Calculated properties

KCdSbBrCl5 (P1) by r2SCAN meta-GGA (remark: without LO-TO splitting) → ω_max(Γ) 240 cm^-1
F6HSnTl (P1) by SevenNet-0 (machine-learned potential) (remark: without LO-TO splitting) → ω_max(Γ) 1516 cm^-1
Au3In (Pmmn), -2% uniaxial strain along [001] by r2SCAN meta-GGA (remark: without LO-TO splitting) → ω_max(Γ) 152 cm^-1
Ca2F6Sr (P-31m), (0001) in-plane biaxial strain of +1.6%, no out-of-plane cell relaxation by HISS (remark: without LO-TO splitting) → ω_max(Γ) 372 cm^-1
Al2WZn (I-4m2), (001) in-plane biaxial strain of +2%, no out-of-plane cell relaxation by PET-OMat-S (machine-learned potential) (remark: without LO-TO splitting) → ω_max(Γ) 311 cm^-1
niobium monoarsenide (P4/nmm) by HSE06 hybrid DFT (remark: without LO-TO splitting) → ω_max(Γ) 241 cm^-1; vs experiment: NbAs (body-centred tetragonal, non-centrosymmetric (C4v), I41md): highest zone-centre phonon 275 cm⁻¹ (single crystal, 300 K, Raman spectroscopy)
Ni2ReTi3 (P4/mmm), +3% strain applied along the [100] axis by r2SCAN meta-GGA (remark: without LO-TO splitting) → ω_max(Γ) 318 cm^-1
KSe4TeTl (Cm), +0.8% equibiaxial strain in (001) by r2SCAN meta-GGA (remark: without LO-TO splitting) → ω_max(Γ) 257 cm^-1
CHf3N2 (Immm) by DFT (PBEsol) (remark: without LO-TO splitting) → ω_max(Γ) 617 cm^-1
OsNO2F6 (Cmmm), at 6 GPa by CHGNet 0.3.0+D3(BJ) (machine-learned potential) (remark: without LO-TO splitting) → ω_max(Γ) 2388 cm^-1
titanium monoarsenide (P-6m2), -1% equibiaxial strain in (0001) by DFT (PBEsol) (remark: without LO-TO splitting) → ω_max(Γ) 289 cm^-1
BaLa2Pt (R3m) by MACE-MPA-0 (machine-learned potential) (remark: without LO-TO splitting) → ω_max(Γ) 109 cm^-1
LuNaPo2 (R-3m), +0.8% strain applied along the [11-20] axis by r2SCAN meta-GGA (remark: without LO-TO splitting) → ω_max(Γ) 147 cm^-1
Al3GaN3P (Amm2), external pressure of 1.5 GPa by DFT (PBEsol) (remark: without LO-TO splitting) → ω_max(Γ) 605 cm^-1
Au4HfSi (Cmmm) by DFT (PBEsol) (remark: without LO-TO splitting) → ω_max(Γ) 149 cm^-1
lanthanum disulphide (C2/m), cell parameters taken from LaSe2 by r2SCAN meta-GGA (remark: without LO-TO splitting) → ω_max(Γ) 428 cm^-1
AlGaN2 (R3m) by DFT (PBEsol) (remark: without LO-TO splitting) → ω_max(Γ) 777 cm^-1
BaCuGaPd (R3m), -1.5% equibiaxial strain in (0001) by PET-OMAD-S (machine-learned potential) (remark: without LO-TO splitting) → ω_max(Γ) 220 cm^-1
Ge2STe (R3m), external pressure of 4 GPa by rVV10 (remark: without LO-TO splitting) → ω_max(Γ) 215 cm^-1
AlAs4Ga2In (I-4) by HSE06 hybrid DFT (remark: without LO-TO splitting) → ω_max(Γ) 347 cm^-1
MnCo2Sn (Fm-3m), +3% uniaxial strain along [110], other dimensions held by DFT (PBEsol) (remark: without LO-TO splitting) → ω_max(Γ) 248 cm^-1
Pd3Pt5 (R-3m) by PET-MAD-S 1.6 (machine-learned potential) (remark: without LO-TO splitting) → ω_max(Γ) 220 cm^-1
Ga2In2S5Se (C2), -4.5% strain applied along the [100] axis by r2SCAN meta-GGA (remark: without LO-TO splitting) → ω_max(Γ) 368 cm^-1
FrLuS2 (P6_3/mmc) by r²SCAN+D3(BJ) (remark: without LO-TO splitting) → ω_max(Γ) 290 cm^-1
AgBC4N4 (P-43m), -2% uniaxial strain along [001] by r2SCAN meta-GGA (remark: without LO-TO splitting) → ω_max(Γ) 2321 cm^-1
Mg2Cd2Se3Te (Pm) by PET-OMat-S (machine-learned potential) (remark: without LO-TO splitting) → ω_max(Γ) 264 cm^-1
B2NP (Pmn21), at 6 GPa by r2SCAN meta-GGA (remark: without LO-TO splitting) → ω_max(Γ) 1017 cm^-1
CoNb2Si2 (Immm) by HSE06 hybrid DFT (remark: without LO-TO splitting) → ω_max(Γ) 491 cm^-1
Ga2InZn (R-3m) by DFT (PBEsol) (remark: without LO-TO splitting) → ω_max(Γ) 199 cm^-1
AuZn5 (P-62m), at 5 GPa by PET-OMAD-S (machine-learned potential) (remark: without LO-TO splitting) → ω_max(Γ) 221 cm^-1
niobium(II) sulfide (P-6m2) by DFT-LDA (remark: without LO-TO splitting) → ω_max(Γ) 381 cm^-1
La4Na2OS11Ta2 (P1), external pressure of 3 GPa by DFT (PBEsol) (remark: without LO-TO splitting) → ω_max(Γ) 610 cm^-1